First-principles data

Calculations on ordered Hf0.25Zr0.75P in P-3m1, no. 164 (P-3m1 ordering, 5% unlike pairs) with r2SCAN meta-GGA yield a volume per atom of 18.5 Å3/atom.
Calculations on Sc4As2SbSe in P2/m, no. 10 (+1.2% equibiaxial strain in (001)) with PET-OMat-S (machine-learned potential) yield a volume per atom of 22.2 Å3/atom.
Calculations on BeCu2SiTeSe3 in P1, no. 1 with PET-MAD-S 1.6 (machine-learned potential) yield a volume per atom of 21.0 Å3/atom.
Experiment gives TiO2 (P42/mnm) a volume of 10.38 Å³/atom (diffraction). Calculations on titanium dioxide in P6_3/mmc, no. 194 with SevenNet-0+D3(BJ) (machine-learned potential) yield a volume per atom of 24.6 Å3/atom.